{"formula": "K2PdSe2", "sg": "Immm", "xc": "HSE", "calculated bandgap energy [eV]": 1.7}
{"formula": "LaLi4Ge2", "sg": "R-3m", "xc": "r²SCAN", "net magnetic moment μ [Bohr magnetons per atom]": 0.0}
{"formula": "Sr2GaTaO6 (strontium gallium tantalate)", "sg": "R-3", "xc": "HSE", "calculated bandgap energy [eV]": 5.8}
{"formula": "Bi2MgSr2", "sg": "Cmc21", "xc": "GGA-PBE", "density [g/cm3]": 5.63, "decomposition energy (negative if stable) [meV atom⁻¹]": -43, "atomization energy per atom [eV/atom]": 2.75}
{"formula": "LaRb3Cl6", "sg": "R-3c", "xc": "HSE", "V/N [Å^3/atom]": 39}
{"formula": "vacancy-ordered double perovskite cesium zirconium chloride", "xc": "HSEsol", "formation enthalpy [eV/atom]": -2.2, "lab value": "formation enthalpy = -1992 kJ/mol (298 K)"}
{"formula": "Ni6ZrHf", "sg": "P63/mmc", "xc": "GGA-PBEsol", "density [g/cm3]": 10.31, "Fermi-level density of states [per eV per atom]": 0.18}
{"formula": "BiCaNa", "sg": "Pnma", "xc": "r²SCAN+rVV10", "V/N [Å^3/atom]": 30}
{"formula": "NiMgTe", "sg": "F-43m", "xc": "r²SCAN", "density [g/cm3]": 6.29, "decomposition energy (negative if stable) [meV atom⁻¹]": 217, "atomization energy per atom [eV/atom]": 3.37, "Fermi-level density of states [per eV per atom]": 0.01}
{"formula": "WAlF6", "sg": "P-1", "xc": "r²SCAN+U", "V/N [Å^3/atom]": 12}
{"formula": "CdLi2O2", "sg": "Fdd2", "xc": "r²SCAN", "formation enthalpy [eV/atom]": -1.6}
{"formula": "Bi2Te3 (bismuth telluride)", "sg": "P-3m1", "xc": "GGA-PBE", "V/N [Å^3/atom]": 38, "lab value": "Bi2Te3 (R-3m): volume = 33.95 Å³/atom (diffraction)"}
{"formula": "Ge2O3", "sg": "R-3c", "xc": "r²SCAN", "net magnetic moment μ [Bohr magnetons per atom]": 0.0}
{"formula": "NaSiBO4", "sg": "I-4", "xc": "r²SCAN", "density [g/cm3]": 2.79, "atomization energy per atom [eV/atom]": 6.05}
{"formula": "ZrICl", "sg": "R3m", "xc": "r²SCAN", "V/N [Å^3/atom]": 27}
{"formula": "CoScTe", "sg": "Pnma", "xc": "r²SCAN", "formation enthalpy [eV/atom]": -0.6}
{"formula": "La2O2(SO4)", "sg": "I-42m", "xc": "HSE", "calculated bandgap energy [eV]": 6.7, "lab value": "La2O2(SO4) (monoclinic, C2/c): band gap = 5.3 eV"}
{"formula": "NaBe2(BO3)F2 (NBBF)", "sg": "C2", "xc": "r²SCAN+rVV10", "calculated bandgap energy [eV]": 6.8}
{"formula": "Al2InPt2", "sg": "P63/mmc", "xc": "r²SCAN", "density [g/cm3]": 10.07, "atomization energy per atom [eV/atom]": 5.03, "Fermi-level density of states [per eV per atom]": 0.354}
{"formula": "Cu3TiO4", "sg": "P-1", "xc": "r²SCAN", "calculated smallest direct band-gap energy Eg,dir [eV]": 0.84}
{"formula": "PbIrLiH6", "sg": "F-43m", "xc": "HSE", "calculated bandgap energy [eV]": 2.8}
{"formula": "Pd3CsS4", "sg": "P6/mmm", "xc": "r²SCAN", "density [g/cm3]": 4.48, "decomposition energy (negative if stable) [meV atom⁻¹]": 85, "atomization energy per atom [eV/atom]": 3.70, "Fermi-level density of states [per eV per atom]": 0.83}
{"formula": "ZnMgNa2P2", "sg": "P-4m2", "xc": "HSEsol", "calculated smallest direct band-gap energy Eg,dir [eV]": 1.92, "density [g/cm3]": 2.81, "decomposition energy (negative if stable) [meV atom⁻¹]": -6}
{"formula": "VCrCs2F6", "sg": "I4/mmm", "xc": "r²SCAN", "maximum on-site magnetic moment [Bohr magnetons]": 3.07, "net magnetization [T]": 0.00, "energy change from FM to the most stable non-FM ordering [meV per magnetic atom]": -27}